DFT results

With DFT-PBEsol, we obtain for ScMo5 in C2/m ((001)-plane biaxial strain: +1.5%) a computed VBM–CBM gap of 0.00 eV. Calculations on InGaAlAs3 in P3m1 with DFT-HSE06 yield a computed VBM–CBM gap of 1.02 eV. With HISS, we obtain for Y3ScO6 in R-3 (-1% uniaxial deformation along [11-20]) a computed VBM–CBM gap of 7.02 eV. Calculations on Ti7Mo in P4/mmm with DFT-PBEsol yield a computed VBM–CBM gap of 0.00 eV. Calculations on BaGaPO in P3m1 with SCAN yield a computed VBM–CBM gap of 1.97 eV. Calculations on PtNiTe4 in C2/m with revTPSS yield a computed VBM–CBM gap of 0.00 eV. Calculations on CaZnSi in Imma with DFT-HSE06 yield a computed VBM–CBM gap of 0.00 eV. Calculations on CsBaBr3 in R-3c (with the lattice vectors of CsPbBr3) with r²SCAN+rVV10 yield a computed VBM–CBM gap of 5.11 eV. Calculations on mercury sulfide in Pmmn (with the lattice vectors of HgSe) with DFT (LDA) (remark: doubtful: the gap is so narrow that the bands may be crossed or inverted) yield a computed VBM–CBM gap of 0.10 eV. As measured, unstrained HgS (cinnabar (alpha), P3121) has a band gap of 2.1 eV (direct). With DFT-HSE06, we obtain for AuBC4N4 in P-43m (with the lattice vectors of CuBC4N4) a computed VBM–CBM gap of 5.25 eV. With MVS, we obtain for In2S2BrI in Pmm2 a computed VBM–CBM gap of 2.49 eV. With DFT-HSE06, we obtain for Ag3BiSe4 in C2/m a computed VBM–CBM gap of 0.00 eV. With HSE12s, we obtain for GaIn2AlN4 in Cmmm a computed VBM–CBM gap of 2.01 eV. With DFT-HSE06, we obtain for Hg2PtCu3 in P-3m1 a computed VBM–CBM gap of 0.00 eV. With r²SCAN+SOC, we obtain for SnY3C in Pm-3m a computed VBM–CBM gap of 0.00 eV. With DFT-HSE06, we obtain for InAu2Sb in Pm (-0.75% uniaxial deformation along [010]) (remark: doubtful: it relaxed to a cell whose proportions differ from the given one's by over 8%) a computed VBM–CBM gap of 0.00 eV. Calculations on SrNiCuSi in P6_3mc with DFT-HSE06 yield a computed VBM–CBM gap of 0.00 eV. Calculations on MoGeO2 in R-3m (-2% uniaxial strain along [11-20]) with PBEsol+DMFT yield a computed VBM–CBM gap of 0.00 eV. With HSE12s, we obtain for BaNi3Cu2 in P6/mmm a computed VBM–CBM gap of 0.00 eV. Calculations on ZrMo3N2 in Amm2 with HISS yield a computed VBM–CBM gap of 0.00 eV. Calculations on ScAl4Sb3P2 in P1 with GW (G0W0 from r²SCAN) yield a computed VBM–CBM gap of 1.87 eV. Calculations on CuInSSe in I2_12_12_1 (-0.75% uniaxial deformation along [001]) with DFT-HSE06 yield a computed VBM–CBM gap of 1.06 eV. In experiments on unstrained CuInSSe (alloy, I-42d), the band gap is 1.2 eV. Calculations on Ba5SrS2Se4 in C2/m with GW (G0W0 from PBEsol) yield a computed VBM–CBM gap of 3.18 eV. With DFT-HSE06, we obtain for Cd2Hg2SeTe3 in R3m a computed VBM–CBM gap of 0.22 eV.